DFT results

[r²SCAN] monoclinic LiSr₂InB₄O₁₀ [P2₁/c, No. 14]: volumetric mass density = 4.07 g/cc, energy above the convex hull of competing phases = 5 meV/atom, E_coh per atom = 6.10 eV atom⁻¹
[r2SCAN+rVV10] baddeleyite-type TiO₂: bulk modulus = 201 GPa [measured: bulk modulus = 290 GPa (powder, high-pressure X-ray diffraction)]
[Boltzmann equation in r2SCAN] HfSiO4 [I41/amd], temperature: 300: avg. lattice thermal conductivity (LTC) at 300 K with the r2SCAN meta-GGA = 20.3 W/m-K, smallest principal value of the lattice thermal conductivity tensor at 300 K from the Boltzmann transport equation with r²SCAN = 19.33 W/m-K, κL,max/κL,min at 300 K (r2SCAN, BTE) = 1.15, average phonon broadening relative to mode frequency at 300 K from the BTE with the r2SCAN functional = 1.00 %, Wigner coherence term as a fraction of the total lattice thermal conductivity at 300 K (r2SCAN, Boltzmann transport) = 1.60 % [measured: thermal conductivity = 13.3 W/(m K) (polycrystal, 97.6% dense, 303 K, laser flash and hot disk)]
[r2SCAN+rVV10] tetragonal Ag₆GeO₄(SO₄) [I4₁/amd, No. 141]: formation energy from the elements = -0.88 eV atom⁻¹
[r2SCAN+rVV10] tetragonal CaPbSe₂ [I4₁/amd, No. 141]: elastic shear modulus = 31 GPa, modulus of elasticity in tension = 78 GPa
[r2SCAN with the coupling to phonons] Mo2Ga2C [P63/mmc]: r2SCAN electronic specific heat coefficient γ, including any spin-orbit correction = 5.32 mJ/(mol K²)
[r²SCAN] κ-Ga₂O₃ [Pna2₁, No. 33]: elastic shear modulus = 77 GPa, modulus of elasticity in tension = 205 GPa [measured: Ga2O3 (C2/m): shear modulus = 79.9 GPa (single crystal, resonant ultrasound spectroscopy); Ga2O3 (Pna21): Young's modulus = 256.1 GPa (film, (001) face, nanoindentation)]
[r²SCAN] MoRe2B6 [Cmcm]: volumetric mass density = 10.70 g/cc, energy above the convex hull of competing phases = 29 meV/atom, E_coh per atom = 6.86 eV atom⁻¹, D(EF) = 0.28 per eV per atom